Computed values

| formula | space group | case | theory | remark | result | experiment |
|---|---|---|---|---|---|---|
| MgSi24O48 | P1 | no spin | r2SCAN | - | density 2.52 g/cm³; cohesive energy 6.37 eV/atom | - |
| SbAs3Te6 | P21/m | - | r2SCAN+rVV10 | - | bulk modulus 25 GPa | - |
| rock-salt YSb | No. 225 | (100) facet | r2SCAN+rVV10 | - | work function 4.12 eV | - |
| Ba5Cr5O14 | No. 164 | - | r2SCAN | - | formation energy -2.71 eV/atom | - |
| MnFe3Al4 | No. 123 | (104) facet | r2SCAN | on (104), next to Mn | barrier to splitting gaseous CH4 in r2SCAN 1.066 eV; transition-state energy for splitting CH4 in r2SCAN 1.07 eV | - |
| Pt2Si | I4/mmm | interstitial F | r2SCAN | - | volume that one added F atom takes up 5.0 Å³; change of the cell's net moment with one F atom added 0.00 μB | - |
| BeGeP2 | No. 122 | - | r2SCAN | - | magnetic moment 0.00 μB/atom | - |
| Nd3Dy | No. 194 | (10-10) facet | r2SCAN+rVV10 | - | surface energy 1.02 J/m2 | - |
| HfZr5C4 | No. 12 | F interstitial defect | r2SCAN | - | binding energy of one added F atom 4.96 eV; volume that one added F atom takes up 1.0 Å³; change of the cell's net moment with one F atom added 0.00 μB | - |
| TiCu3Zn | No. 63 | (110) facet | r2SCAN | - | work function 4.04 eV | - |
| TaMn2B4 | Immm | - | r2SCAN | - | bulk modulus 262 GPa | - |
| Bi16Sc15SbO48 | No. 146 | - | r2SCANh | - | volume 13.8 Å³/atom | - |
| NaCa4B3N6 | Im-3m | neutral N vacancy | r2SCAN | unsure | change of the net moment by a vacancy 0.00 μB | - |
| Tm2InTe | No. 63 | - | r2SCAN+rVV10 | - | shear modulus 38 GPa; Young's modulus 97 GPa | - |
| BaZr(BO3)2 | No. 148 | - | HSE06 | - | volume 13.2 Å³/atom | BaZr(BO3)2 (R3c): volume = 13.07 Å³/atom (diffraction) |
| Zr9O2N4 | No. 12 | - | r2SCAN | - | bulk modulus 188 GPa | - |